According to r2SCAN, of the electrons alone, at long wavelengths, LiTaO2 (P63/mmc) has a refractive index n of 2.688 and a birefringence of 1.106.

At the PBEsol, of the electrons alone level, BaSrNCl (P21/m) shows a refractive index n of 2.260 and a birefringence of 0.156.

In the lab, TeO2 (phase not stated) shows a refractive index of 2.35 (visible). In the lab, TeO2 (tellurite, Pbca) shows a size of the birefringence of 0.35 (single crystal, at 671 nm). According to PBEsol, of the electrons alone, TeO2 (P21/c) has a refractive index n of 2.348 and a birefringence of 0.331.

According to r2SCAN, of the electrons alone, at long wavelengths, Rb2HgF4 (I4/mmm) has a refractive index n of 1.540 and a birefringence of 0.040.

According to r2SCAN, of the electrons alone, at long wavelengths, Rb3Nb3O6(BO3)2 (P31m) has a refractive index n of 2.023 and a birefringence of 0.070.

According to r2SCAN, of the electrons alone, at long wavelengths, Rb6W2MoO12 (C2/m) has a refractive index n of 1.600 and a birefringence of 0.013.

According to r2SCAN, of the electrons alone, at long wavelengths, CsVO2(SeO3) (P21) has a refractive index n of 1.765 and a birefringence of 0.061.

At the r2SCAN, of the electrons alone level, Rb2HfI4Br2 (I4/mmm) shows a refractive index n of 1.887.

At the r2SCAN, of the electrons alone, at long wavelengths level, ZrVO3(PO4) (R-3) shows a refractive index n of 1.850 and a birefringence of 0.001.

According to r2SCAN, of the electrons alone, Rb2ZnTe3 (C2/m) has a refractive index n of 2.281 and a birefringence of 0.456.

According to r2SCAN, of the electrons alone, at long wavelengths, Sc2Zr3O9 (P-1) has a refractive index n of 2.190 and a birefringence of 0.049.

According to r2SCAN, of the electrons alone, at long wavelengths, TaReO6 (R3) has a refractive index n of 2.461 and a birefringence of 0.090.

At the r2SCAN, of the electrons alone, at long wavelengths level, Na2BaSnS4 (I-42d) shows a refractive index n of 2.120 and a birefringence of 0.117.

According to r2SCAN, of the electrons alone, at long wavelengths, Li2CdF4 (Cmmm) has a refractive index n of 1.460 and a birefringence of 0.026.

Measurements on InBO3 (R-3c) find a refractive index of 1.7521 (along c, minimum-deviation prism). According to r2SCAN, of the electrons alone, at long wavelengths, calcite-type InBO3 (R-3c) has a refractive index n of 1.850 and a birefringence of 0.109.

According to r2SCAN, of the electrons alone, at long wavelengths, YOBr (P4/nmm) has a refractive index n of 1.944 and a birefringence of 0.169.

At the r2SCAN, of the electrons alone, at long wavelengths level, Y2Zr3O9 (P1) shows a refractive index n of 2.123 and a birefringence of 0.040.

At the r2SCAN, of the electrons alone, at long wavelengths level, PaBO4 (I41/amd) shows a refractive index n of 2.247 and a birefringence of 0.004.

At the r2SCAN, of the electrons alone, at long wavelengths level, Na3H(OH)2 (Cm) shows a refractive index n of 1.567 and a birefringence of 0.046.

At the r2SCAN, of the electrons alone, at long wavelengths level, RbNbMoO6 (Ima2) shows a refractive index n of 2.179 and a birefringence of 0.182.

At the r2SCAN, of the electrons alone, at long wavelengths level, LiSnBr3 (R3c) shows a refractive index n of 2.006 and a birefringence of 0.034.

At the r2SCAN, of the electrons alone, at long wavelengths level, LuAlF6 (P42/n) shows a refractive index n of 1.399 and a birefringence of 0.000.

According to r2SCAN, of the electrons alone, LiTcO4 (Fd-3m) has a refractive index n of 1.695 and a birefringence of 0.000.

Measurements on ZnSe (F-43m) find a refractive index of 2.4 (mean value). According to r2SCAN, of the electrons alone, at long wavelengths, wurtzite ZnSe (P63mc) has a refractive index n of 2.509 and a birefringence of 0.023.

At the r2SCAN, of the electrons alone, at long wavelengths level, Mg5ScAl7Si5N18 (P1) shows a refractive index n of 2.074 and a birefringence of 0.042.

At the r2SCAN, of the electrons alone, at long wavelengths level, RbNa(BF4)2 (P-3) shows a refractive index n of 1.307 and a birefringence of 0.002.

At the r2SCAN, of the electrons alone, at long wavelengths level, Sr(SCN)2 (C2/m) shows a refractive index n of 1.787 and a birefringence of 0.495.

At the r2SCAN, of the electrons alone, at long wavelengths level, Al4SnS4 (Pa-3) shows a refractive index n of 2.511 and a birefringence of 0.000.

According to r2SCAN, of the electrons alone, at long wavelengths, Li2ZnAl2O5 (P21) has a refractive index n of 1.705 and a birefringence of 0.029.

At the r2SCAN, of the electrons alone, at long wavelengths level, Pb2ZnF6 (I4/mmm) shows a refractive index n of 1.817 and a birefringence of 0.053.

According to r2SCAN, of the electrons alone, at long wavelengths, KLi(NO3)2 (P-4) has a refractive index n of 1.435 and a birefringence of 0.045.

Experiment gives ZnP2 (P43212) a refractive index of 3.115 (single crystal, at 632.8 nm, along c, 293 K). At the r2SCAN, of the electrons alone, at long wavelengths level, alpha-ZnP2 (P43212) shows a refractive index n of 3.006 and a birefringence of 0.116.